When CoPdGe2 (space group P21, monoclinic) is calculated with LDA, the density of states within about 0.2 eV of the Fermi level is 0.518 states/eV per atom.
We ran GW (G0W0@PBE) on ordered W0.5Mo0.5Se2 (space group P-6m2, hexagonal) (under uniaxial strain of -2.25% in the [0001] direction) and found that its calculated band gap is 1.04 eV. Measurements on W0.5Mo0.5Se2 (monolayer, P63/mmc) find an optical gap of 1.65 eV (monolayer, 12 K, photoluminescence).
When NiCo2PtAl2 (space group P-4m2, tetragonal) is calculated with AM05, the calculated band gap is 0.00 eV.
When Cd5ZnSe6 (space group P-3m1) is calculated with SevenNet-l3i5 (machine-learned potential), the volume is 23.0 Å³ per atom.
When CsRbMnHgF6 (space group P42/mmc, tetragonal) is calculated with HSEsol (remark: doubtful: it includes the strain energy of another functional's geometry), the energy relative to the F-43m order is -65.45 meV/atom.
We ran PET-OMat-S (machine-learned potential) on ordered Hf0.5Zr0.5N (space group P-6m2, hexagonal) and found that its shear modulus (Hill average) is 141.2 GPa, its Young's modulus (Hill average) is 353.1 GPa, its highest zone-centre vibration of the computed cell is 625.8 cm⁻¹, its energy relative to the P3m1 order is 0.916 meV/atom, its Poisson's ratio (Hill average) is 0.250 and its longitudinal speed of sound in a polycrystal is 6.398 km/s.
We ran Stillinger-Weber (force field) on cadmium monosulfide (space group P63mc, hexagonal) (lattice parameters set to CdSe values) and found that its shear modulus (Hill average) is 36.06 GPa, its Young's modulus (Hill average) is 85.22 GPa, its elastic constant C11 is 94.56 GPa, its elastic constant C12 is 21.63 GPa, its elastic constant C13 is 17.59 GPa and its elastic constant C33 is 98.61 GPa. Experiment gives unstrained CdS (P63mc) a Young's modulus of 41 GPa (polycrystal, 298 K), a C11 of 90.7 GPa and a C13 of 46.38 GPa (quoted from Bolef et al.). Experiment gives unstrained CdS (hexagonal, P63mc) a shear modulus of 15 GPa (293 K, polycrystal average from single-crystal data) and a C12 of 58.1 GPa (single crystal, constant electric field). Experiment gives unstrained CdS (wurtzite, P63mc) a C33 of 93.7 GPa.
When In3Al2P2Sb3 (space group Imm2) is calculated with GGA-PBE, the energy of formation is -0.19 eV per atom.